- SnSc4O8 (C2/m), on the lattice of Ga4SnO8: DFT (PBEsol) lowest optical phonon at the zone centre (negative if imaginary) 111.9 cm⁻¹, mean electronic relative permittivity 4.460, long-wavelength refractive index (mean over directions) 2.112
- tantalum digermanide (TaGe2) (P4/nmm): WC (remark: doubtful: it includes the strain energy of another functional's geometry) energy relative to the P6222 structure 97.54 meV/atom
- Zn2Si (Fm-3m), -1% biaxial strain in the (001) plane: DFT (PBEsol) lowest optical phonon at the zone centre (negative if imaginary) 135.1 cm⁻¹
- Ba2As (I4/mmm): GAM density of states within about 0.4 eV of the Fermi level 0.627 states/eV per atom
- AgInAt4 (I-4): r2SCAN meta-GGA volume 46 Å³/atom
- Sc3CuRh2Ga3 (P-62m): r2SCAN meta-GGA resistivity at 300 K 35 μΩ cm
- ordered Cs0.6Li0.4I (Imm2): DFT (PBEsol) bulk modulus 13 GPa
- wurtzite boron phosphide, +1.6% uniaxial strain along [0001]: rSCAN calculated band gap 1.3 eV [expt.: unstrained BP (F-43m): band gap 2.0 eV (300 K)]
- Co5Cr (P4/mmm): r2SCAN+rVV10 density of states within about 0.2 eV of the Fermi level 0.813 states/eV per atom, spin polarisation near the Fermi level -24.06 %, largest spin moment on one atom 1.920 μB
- PtSrO3 (Cmcm): DFT (PBEsol) shear modulus (Hill average) 72.80 GPa, Young's modulus (Hill average) 189.8 GPa, Poisson's ratio (Hill average) 0.304, longitudinal speed of sound in a polycrystal 5.385 km/s, transverse speed of sound in a polycrystal 2.859 km/s
- Ir6WZr (P4/mmm): DFT (PBEsol) density of states within about 0.2 eV of the Fermi level 0.385 states/eV per atom, shear modulus (Hill average) 215.8 GPa, Young's modulus (Hill average) 533.5 GPa, elastic constant C11 636.7 GPa, elastic constant C12 132.2 GPa, elastic constant C13 231.7 GPa
- SnPt2Ba2SbGe4 (Amm2): HSE06 hybrid DFT volume 23 Å³/atom
- Zr5Sc (P-62m): LAK formation energy 0.0 eV/atom
- NaBiSSe (R3m): DFT (PBEsol) bulk modulus 40 GPa
- chalcopyrite silver aluminum sulfide, at 1.5 GPa: r2SCANh calculated band gap 3.3 eV [expt.: AgAlS2 (chalcopyrite, I-42d) at ambient pressure: band gap 3.13 eV]
- Ru2CaGeP (Fmm2): PET-MAD-S 1.6 (machine-learned potential) volume 17 Å³/atom